Within PET-OMat-S+D3(BJ) (machine-learned potential), 2H-YCuO2 (P63/mmc) (remark: without LO-TO splitting) is found to have a highest optical phonon frequency at Γ of 725 1/cm.
Within DFT-PBEsol, InTaO4 (Cmmm) (on the lattice of GaTaO4) (remark: without LO-TO splitting) is found to have a highest optical phonon frequency at Γ of 946 1/cm. In experiments on unstrained InTaO4 (P2/c), the highest zone-centre phonon is 829 cm⁻¹ (powder, Raman scattering).